Simulation summary

Q: What does WC give for Ti5NiBSi2 [Amm2] (-1% biaxial strain in the (001) plane)?
A: The average volume per atom is 13 Å^3/atom.

Q: What does DFT-PBEsol give for TiFeO4 [C222]?
A: The average volume per atom is 11 Å^3/atom.

Task: estimate the rVV10 result for VS2 [P-3m1].
Answer: average volume per atom 18 Å^3/atom

Task: estimate the MACE-MPA-0 (machine-learned potential) result for CuSe [P6_3/mmc, hexagonal] (relaxed from the NiAs structure type).
Answer: average volume per atom 17 Å^3/atom

Q: What does DFT-PBE give for In2RhMn [Fm-3m, cubic] (at 3 GPa)?
A: The average volume per atom is 17 Å^3/atom.

Q: What does DFT-PBE give for SnSrHf2O6 [P4/mmm] (at 3 GPa)?
A: The average volume per atom is 14 Å^3/atom.

Q: What does PET-OMAD-S (machine-learned potential) give for PbSc2SrO6 [P4/mmm, tetragonal] (at 2 GPa)?
A: The average volume per atom is 13 Å^3/atom.

Task: estimate the revPBE result for MoO2Se [P4/mmm, tetragonal] (at 5 GPa).
Answer: average volume per atom 18 Å^3/atom

Q: What does DFT-r2SCAN give for AlGa2SbAs2 [Pm, monoclinic]?
A: The average volume per atom is 25 Å^3/atom.

Q: What does DFT-r2SCAN give for PbIn2ZrO6 [R32] (at 1.5 GPa)?
A: The average volume per atom is 13 Å^3/atom.

In experiments on unstrained CrTe (P63/mmc), the volume is 21.31 Å³/atom (diffraction).
Task: estimate the SevenNet-l3i5 (machine-learned potential) result for NiAs-type CrTe [P63/mmc] (-1.2% biaxial strain in the (11-20) plane).
Answer: average volume per atom 23 Å^3/atom

Task: estimate the MACE-MPA-0 (machine-learned potential) result for HfNbTi2O8 [Pmmm].
Answer: average volume per atom 12 Å^3/atom

Task: estimate the PET-OMat-S (machine-learned potential) result for Al5Cu4Ag [C2/m, monoclinic].
Answer: average volume per atom 15 Å^3/atom

Q: What does DFT-PBEsol give for In2GaAlO6 [R3]?
A: The average volume per atom is 11 Å^3/atom.

As measured, CsGeI3 (R3m) has a volume of 42.79 Å³/atom (293 K, diffraction).
Q: What does DFT-r2SCAN give for cubic CsGeI3?
A: The average volume per atom is 42 Å^3/atom.

Q: What does MACE-MPA-0 (machine-learned potential) give for W6Mo [R-3]?
A: The average volume per atom is 16 Å^3/atom.

Task: estimate the PBE+D3(BJ) result for ZrSSe [P3m1, trigonal] (remark: doubtful).
Answer: average volume per atom 23 Å^3/atom

Task: estimate the revPBE result for InGa4P5 [I-4m2].
Answer: average volume per atom 22 Å^3/atom

As measured, PbCl2 (Pnma) has a volume of 25.91 Å³/atom (diffraction).
Q: What does DFT-PBEsol give for cotunnite (PbCl2)?
A: The average volume per atom is 26 Å^3/atom.

Task: estimate the DFT (LDA) result for CuSnO2 [Cm, monoclinic].
Answer: average volume per atom 14 Å^3/atom

Task: estimate the DFT (LDA) result for ordered HfSn0.5Si0.5O4 [I-4m2, tetragonal] (biaxially strained by -1.5% in the (001) plane).
Answer: average volume per atom 11 Å^3/atom

Q: What does PET-OMat-S+D3(BJ) (machine-learned potential) give for ScGaO3 [R3c, rhombohedral]?
A: The average volume per atom is 11 Å^3/atom.

Q: What does DFT (LDA) give for AgCuAl6 [P4/mmm]?
A: The average volume per atom is 15 Å^3/atom.

Task: estimate the MACE-MPA-0 (machine-learned potential) result for TaNb3N4 [R-3m].
Answer: average volume per atom 11 Å^3/atom